Computed values

DFT-PBEsol predicts that the (010) surface of Al3 As1 P1 Sb1 in Imm2 (8.2 Å film) has a calculated band gap of 0.68 eV.
DFT-PBE predicts that the (010) surface of Ag1 Co1 Cu1 in P2_1/m (5.4 Å film) has a calculated band gap of 0.00 eV.
WC predicts that N4 Sc3 Ti1 in Pm-3m has a calculated band gap of 0.00 eV.
SCAN predicts that Ag1 K1 Li2 Nb2 O12 Ta2 in R3 has a calculated band gap of 2.71 eV.
DFT-PBEsol predicts that the (10-11) surface of Mg3Cd in P63/mmc (11.0 Å film) has a calculated band gap of 0.00 eV.
HSE06@PBE gives the (010) surface of ordered GaP0.25As0.25Sb0.5 in Cm (8.3 Å film) a calculated band gap of 1.36 eV.
DFT-PBE predicts that a free-standing 2D crystal of Nb1 S1 Se1 in P3m1 (3 layers) has a calculated band gap of 0.00 eV.
DFT-HSE06 predicts that ordered ScIn0.5Ga1.5Al3P6 in P1 has a calculated band gap of 2.38 eV.
HSE06@PBE gives a free-standing 2D crystal of 1T-HfS2 in P-3m1 (1 layer) a calculated band gap of 2.13 eV. When bulk HfS2 (P-3m1) is measured, the band gap is 1.9 eV.
DFT-PBE gives the (110) surface of gamma-Fe (4.9 Å film) a calculated band gap of 0.00 eV. As measured, bulk Fe (gamma, Fm-3m) has a band gap of 0 eV (metallic, no gap).
DFT-PBEsol gives O5 Ta2 in Cmmm a calculated band gap of 2.10 eV. As measured, O5 Ta2 (phase not stated) has a band gap of 4.0 eV (approximate).
DFT-r2SCAN predicts that the (11-20) surface of ordered InP0.4As0.6 in R3m (4.3 Å film) has a calculated band gap of 1.96 eV. Experiment gives InP0.4As0.6 (alloy, F-43m) a band gap of 0.79 eV (film, 77 K, photoluminescence).
DFT-PBEsol predicts that Al2AsP in P-4m2 has a calculated band gap of 1.12 eV.
DFT-HSE06 predicts that MgZnSe2 in P63mc has a calculated band gap of 2.79 eV.
PW91 predicts that a sheet of AgInCl4 in C2/m (2 layers) has a calculated band gap of 1.79 eV.
rSCAN predicts that the (100) surface of ordered In0.5Ga0.5S0.5Te0.5 in Pmn2_1 (8.2 Å film) has a calculated band gap of 0.63 eV.